* In4N3As (P3m1), (11-20) surface, 7.3 Å film: HISS computed smallest direct gap 0.943 eV
* LaBiO2Te (I4mm), (1 0 0) face, slab thickness = 6.1 Å: HSE06 computed smallest direct gap 0.708 eV
* MgCdZnSe3 (P3m1), (11-20) face, slab thickness = 6.2 Å: HISS computed smallest direct gap 3.260 eV
* AcZn2VN4 (I-42m): r2SCAN computed smallest direct gap 1.811 eV
* In2SnTeO8 (Cmmm), (010) surface, 3.5 Å film: HSE12s+SOC computed smallest direct gap 2.710 eV
* KBiSTe (R3m), (11-20) face, slab thickness = 6.4 Å: HSE12 computed smallest direct gap 1.918 eV
* AgTlO2 (R-3m), (11-20) face, slab thickness = 8.6 Å: BLYP (remark: doubtful: the gap is so narrow that the bands may be crossed or inverted) computed smallest direct gap 0.106 eV
* CoTeBr (C2/m), sheet, 3 layers: HSE06 computed smallest direct gap 1.783 eV
* Bi2Te3 (bismuth telluride) (R3m): evGW0@r2SCAN computed smallest direct gap 0.722 eV [observed: Bi2Te3 (R-3m): smallest direct gap 0.18 eV]
* Nb3TeCl7 (P-3m1), sheet, 2 layers: r2SCAN+rVV10 computed smallest direct gap 0.929 eV
* Na3GaI4 (I4/mmm), (100) surface, 12.8 Å film: HSE06 computed smallest direct gap 3.271 eV
* PdTl2Cl6 (Fm-3m), (1 1 0) face, slab thickness = 13.7 Å: HSE06 computed smallest direct gap 2.372 eV
* KIO2F2 (Pca21), (100) surface, 8.3 Å film: HSE06 computed smallest direct gap 5.748 eV
* Zr3SSe5 (P31m): HSE06+D3 computed smallest direct gap 1.944 eV
* IrAlF6 (R-3), (10-10) surface, 7.1 Å film: HISS computed smallest direct gap 3.433 eV
* Ba2GeO2Te2 (P2_1/m), (0 1 0) face, slab thickness = 15.9 Å: HSE06 computed smallest direct gap 1.897 eV
* PbRu2O6 (P-31m), (11-20) surface, 10.5 Å film: HISS computed smallest direct gap 0.781 eV
* β-TaNO (P2_1/c), (1 1 0) face, slab thickness = 3.5 Å: HSE06 computed smallest direct gap 2.937 eV [observed: bulk TaNO (P21/c): smallest direct gap 2.67 eV (powder, optical)]
* Mo2SeTe3 (C2/m): HSE12 computed smallest direct gap 1.568 eV
* Ag2HgGeSe3Te (Cm), (0 1 0) face, slab thickness = 4.2 Å: HSE06 computed smallest direct gap 2.532 eV
* WMoS4 (Pc), 2D form, number of layers: 2: HSE06+D3 computed smallest direct gap 2.313 eV, hole mass (harmonic mean over directions) 1.114 m_e [observed: bulk Mo0.5W0.5S2 (alloy, P63/mmc): smallest direct gap 1.86 eV (300 K, A exciton transition energy, exciton binding not added)]
* MgZnO2 (Pmc21): HSE06@PBE computed smallest direct gap 3.892 eV [observed: MgZnO2 (alloy, P63mc): band gap 4.5 eV (film)]
* Ba3In2O4S2 (I4/mmm): r2SCAN computed smallest direct gap 0.720 eV
* BeHgS2 (I-42d), (1 1 0) face, slab thickness = 5.8 Å: HSE06 computed smallest direct gap 3.299 eV